Computed values

potassium fluoride in #194 was studied in r²SCAN (remark: without LO-TO splitting), where its highest phonon wavenumber at q = 0 (without LO–TO splitting) equals 223 cm^-1. In experiments on KF (Fm-3m), the highest zone-centre phonon is 185.8 cm⁻¹. ZrAu3NaTe4 in #215 was studied in SCAN (remark: doubtful: it includes the strain energy of another functional's geometry), where its ΔH_f equals -0.58 eV atom⁻¹. Within r2SCAN50, InGa4P3Sb2 in R3m (+1.5% biaxial strain in the (0001) plane) is found to have a volume per atom of 24.5 A^3/atom. Within r²SCAN, YAgSn2S4 in P2/m (-2% uniaxial strain along [001]) (remark: without LO-TO splitting) is found to have a highest phonon wavenumber at q = 0 (without LO–TO splitting) of 282 cm^-1. AuBa2As in #225 was studied in r²SCAN, where its B_0 equals 39 GPa. RhLiSe2 in #160 was studied in PBEsol, where its B_0 equals 60 GPa. Within PBEsol+DMFT, Z phase (CrNbN) (strained +4.5% in shear between [100] and [001]) is found to have a highest long-lived on-site d-electron moment in the paramagnetic (PM) phase of 0.092 Bohr magnetons, a highest instantaneous on-site magnetic moment of the d electrons of 1.917 Bohr magnetons and a mass enhancement m*/m of 1.225. Within HSEsol+SOC, RuV3 in #71 is found to have a theoretical energy band gap of 0.00 eV. Within optPBE-vdW, vanadium mononitride in #109 (remark: without LO-TO splitting) is found to have a highest phonon wavenumber at q = 0 (without LO–TO splitting) of 662 cm^-1. gamma-tellurium dioxide (strained +4.5% in shear between [010] and [001]) was studied in PBEsol, where its static dielectric constant equals 17.7. In the lab, unstrained TeO2 (paratellurite, P41212) shows a static permittivity of 23.44 (single crystal, 300 K). Within PBEsol, ordered In0.25Ga0.75P0.5As0.5 in #156 (remark: without LO-TO splitting) is found to have a highest phonon wavenumber at q = 0 (without LO–TO splitting) of 362 cm^-1. Pd10TaHf in #12 was studied in PBEsol, where its near-Fermi-level density of states (DOS, window half-width ≈ 0.4 eV) equals 0.524 states/eV per atom. Within r²SCAN, Pd2Zn3 in P-3m1 (remark: without LO-TO splitting) is found to have a highest phonon wavenumber at q = 0 (without LO–TO splitting) of 219 cm^-1. Within PET-OMat-S (machine-learned potential), ordered SrRhGe0.5Si0.5 in #99 is found to have a volume per atom of 24.9 A^3/atom. Within rVV10, BN in P-6m2 (remark: without LO-TO splitting) is found to have a highest phonon wavenumber at q = 0 (without LO–TO splitting) of 1329 cm^-1. In the lab, BN (hexagonal, AA' stacking, P63/mmc) shows a highest zone-centre phonon of 1366 cm⁻¹ (Raman spectroscopy). Nb2CSb MAX phase was studied in r²SCAN, where its ΔH_f equals -0.51 eV atom⁻¹. Within HISS, Au3SbSe4 in #121 is found to have a theoretical energy band gap of 0.00 eV. Au2YSi2 in #139 (strained +6.75% in shear between [110] and [001]) was studied in HSE06, where its lowest zone-center optical phonon frequency (negative if imaginary) equals 50.34 cm^-1. InAl2N3 in P3m1 (at 1.5 GPa) was studied in PET-OMAD-S (machine-learned potential), where its average κ_L at 300 K equals 77.12 W m-1 K-1, its κ_L perpendicular to c at 300 K equals 96.35 W m-1 K-1, its phonon thermal conductivity along the c-axis at 300 K equals 38.67 W m-1 K-1 and its lattice thermal conductivity (κ_xx + κ_yy + κ_zz)/3 at 300 K with one isotope per element equals 77.56 W m-1 K-1. Ti4CN2 in #119 was studied in r²SCAN, where its volume per atom equals 11.0 A^3/atom. Within BEEF-vdW, Ni7Fe in #225 is found to have a volume per atom of 11.1 A^3/atom. Within PBEsol, CuInY in #107 is found to have a θ_D from elastic constants of 272.9 K. VSnO2 in R-3m was studied in HISS, where its lowest zone-center optical phonon frequency (negative if imaginary) equals 63.18 cm^-1. Na2La2SSe3 in P3m1 was studied in r²SCAN, where its electron band mass equals 0.67 m0. Nb4CN3 in P-3m1 was studied in PET-OMat-S (machine-learned potential), where its B_0 equals 311 GPa. Within PBEsol, Zn2HgTe3 in #156 is found to have a modulus of rigidity (Hill average) of 19.51 GPa, an E_Hill of 51.38 GPa, an elastic modulus C11 of 75.61 GPa, an elastic modulus C12 of 32.76 GPa and an elastic modulus C13 of 29.66 GPa. Within r²SCAN, CuFr5O2Se in #123 is found to have a volume per atom of 38.7 A^3/atom. PtRbF6 in #166 was studied in r2SCAN+D3(BJ)+SOC (remark: doubtful: the average over energy may be far from the value at the Fermi level itself, and can even change the other way), where its near-Fermi-level density of states (DOS, window half-width ≈ 0.2 eV) equals 0.701 states/eV per atom. Within PBEsol, Hg2Cd5S6Se in #44 (+1% strain applied along the [100] axis) is found to have an energy difference ΔE with respect to the unstrained lattice of 0.376 meV per atom and a σ (uniaxial, tension positive) of 0.477 GPa. Within HSE06, W7Ta2 in #164 (remark: doubtful: it includes the strain energy of another functional's geometry) is found to have a ΔH_f of -0.09 eV atom⁻¹. Within GAM, RhV in #65 (+1.6% strain applied along the [001] axis) is found to have a volume per atom of 13.9 A^3/atom. As measured, unstrained RhV (P4/mmm) has a volume of 13.58 Å³/atom (diffraction). Within PBEsol, ZnHgMgS3 in #25 (remark: doubtful) is found to have a mean high-frequency relative permittivity of 6.430, an average κ_L at 300 K of 2.884 W m-1 K-1, a lattice thermal conductivity (κ_xx + κ_yy + κ_zz)/3 at 300 K with one isotope per element of 2.962 W m-1 K-1 and a static refractive index n(0) averaged over directions of 2.536.